DFT results

compound & space group & system & functional & mean atomic volume [Å^3/atom] & lab value \\
\hline
MgBa$_2$O$_2$Cl$_2$ & C2/m, no. 12 & - & r²SCAN & 22.7 & - \\
RhB & P$\bar{6}$m2, no. 187 & - & BLYP & 11.1 & - \\
ScGaInP$_3$ & P6$_3$mc, no. 186 & - & PET-MAD-S 1.6 (machine-learned potential) & 24.1 & - \\
BiSb7 & R3m & - & DFT-LDA & 30.5 & - \\
SnIn$_2$MgAs$_4$ & I$\bar{4}$2m, no. 121 & - & DFT-LDA & 27.5 & - \\
NbAu & P4/mmm & - & PET-OMat-S (machine-learned potential) & 17.8 & - \\
Ga$_2$Te$_5$ & I4/m, no. 87 & +1.2% [001] uniaxial strain & AM05 & 31.5 & - \\
zinc-blende InP & F$\bar{4}$3m, no. 216 & -1% (110) biaxial strain & GGA-PBEsol & 25.1 & unstrained InP (F-43m): volume = 25.03 Å³/atom (diffraction) \\
Na2InGaTe4 & I-42m & - & WC & 35.6 & - \\
Cs$_6$OTe$_2$ & P$\bar{3}$m1, no. 164 & - & PBEsol+D3(BJ) & 38.0 & - \\
ordered Cd$_{0.8}$Hg$_{0.2}$S & I$\bar{4}$, no. 82 & - & PET-OMAD-S (machine-learned potential) & 24.8 & - \\
ordered Hf$_{0.75}$Ti$_{0.25}$O$_2$ & I$\bar{4}$2m, no. 121 & - & r²SCAN & 10.9 & - \\
InGaAlBAs3N & P1 & - & GGA-PBEsol & 17.9 & - \\
FeCo$_2$MnN & P4/mmm, no. 123 & - & PET-OMat-S (machine-learned potential) & 10.5 & - \\
Ga$_4$P$_2$AsSb & P3m1, no. 156 & - & SG4 & 22.6 & - \\
GaAgPdHf & F$\bar{4}$3m, no. 216 & - & LAK & 17.7 & - \\
NbAlSrBaO$_6$ & F$\bar{4}$3m, no. 216 & - & DFT-LDA & 11.8 & - \\
PtVHf$_2$ & P4/mmm, no. 123 & - & GGA-PBEsol & 17.3 & - \\
CaAg2Se2 & P-3m1 & - & HSE & 23.4 & - \\
ZrNbCSn & P$\bar{3}$m1, no. 164 & - & GGA-PBEsol & 16.5 & - \\
ordered SrTe$_{0.25}$Se$_{0.75}$ & R$\bar{3}$m, no. 166 & - & PET-OMat-S+D3(BJ) (machine-learned potential) & 31.6 & - \\
Mg3ZnTe4 & P-43m & - & GGA-PBEsol & 32.0 & - \\
Sc3Zn2Ga & P4/mmm & - & GGA-PBEsol & 18.0 & - \\
ordered Ba$_2$Zn$_{0.5}$Cd$_{0.5}$ & Cmmm, no. 65 & -4.5% (001) biaxial strain & rev-vdW-DF2 & 41.9 & - \\